Calculated properties

BeSe$_2$Zn [Pmc2$_1$] by r2SCAN -> volume 20 Å3/atom
Ga$_2$GePdSr [Cmcm] by r2SCAN -> volume 20 Å3/atom
Cl$_6$Rb$_2$Si [Fm$\bar{3}$m] by r2SCAN+rVV10 -> volume 26 Å3/atom
CrFe2CoP2 [Pmc21] by r2SCAN -> volume 11 Å3/atom
Ga$_5$IrZr [P4/mmm] by r2SCAN -> volume 17 Å3/atom
SeTeY [Immm] by r2SCAN+rVV10 -> volume 28 Å3/atom
Al$_2$MgMnPt$_4$ [R$\bar{3}$m] by r2SCAN -> volume 15 Å3/atom
CsF$_3$O$_2$W [Imma] by r2SCAN -> volume 19 Å3/atom
B$_2$CrTa$_2$ [P4/mbm] by r2SCAN -> volume 11 Å3/atom
AuGa$_2$Sc$_8$ [C2/m] by r2SCAN -> volume 22 Å3/atom
C40 VSi2 [P6422] by r2SCAN -> volume 12 Å3/atom; vs expt.: volume 12.82 Å³/atom (diffraction)
CoHfRhTi [F$\bar{4}$3m] by r2SCAN -> volume 15 Å3/atom